In the lab, Cs2CuNbSe4 (Fddd) shows a = 5.804, b = 14.486, c = 25.418 Å (293 K, diffraction, on the paper's own axes). rev-vdW-DF2 gives Cs2CuNbSe4 (Fddd) a unit-cell parameter a of 5.790 Å, a unit cell dimension b of 14.446 Å and a lattice parameter c of 25.225 Å.
DD-r2SCANH gives iridium(IV) selenide (Pnma) (single point on the r2SCAN geometry) a calculated minimum direct energy gap of 0.86 eV.
As measured, BaSnO3 (Pm-3m) has a shear modulus of 99.9 GPa (cubic, ceramic), a Young's modulus of 244 GPa (ceramic, 298 K, 95% dense) and a Poisson's ratio of 0.22 (ceramic, 298 K, 95% dense, derived from measured E and G). r2SCAN+D4 gives perovskite barium metastannate an isotropic modulus of rigidity of 104 GPa, a polycrystalline elastic modulus E of 258 GPa, a Poisson's ratio of a randomly oriented polycrystal of 0.234, a C11 of 299 GPa, a C12 of 92.6 GPa and a C13 of 92.6 GPa.
BLYP predicts that alpha-tristrontium phosphate has an isotropic modulus of rigidity of 29.9 GPa, a polycrystalline elastic modulus E of 79.2 GPa, a Poisson's ratio of a randomly oriented polycrystal of 0.324, a C11 of 121 GPa, a C12 of 60.2 GPa and a C13 of 41.0 GPa.
Experiment gives RbI (Fm-3m) a zone-centre TO phonon of 74.3 cm⁻¹ (table mostly at 300 K). revPBE+D3 predicts that rock-salt RbI (Fm-3m) has a transverse optical phonon frequency at the Γ point of 74.1 cm⁻¹.
Measurements on Si (Fd-3m) find a zone-centre TO phonon of 519 cm⁻¹ (diamond structure, Raman line, low temperature, Raman scattering) and a zone-centre LO phonon of 15.5 THz (degenerate LO and TO at zone centre). AM05 gives diamond cubic Si (Fd-3m) a transverse optical phonon frequency at the Γ point of 509 cm⁻¹ and a longitudinal-optical (LO) phonon frequency at the Brillouin zone center of 509 cm⁻¹.
Experimentally, Sn2ZnSr2OS6 (P-421m) has a band gap of 3.52 eV. SCAN predicts that Sn2ZnSr2OS6 (P-42_1m) has a calculated minimum direct energy gap of 2.45 eV.
r2SCAN gives beta-BiKSe2 a formation energy from the elements of -0.92 eV atom⁻¹.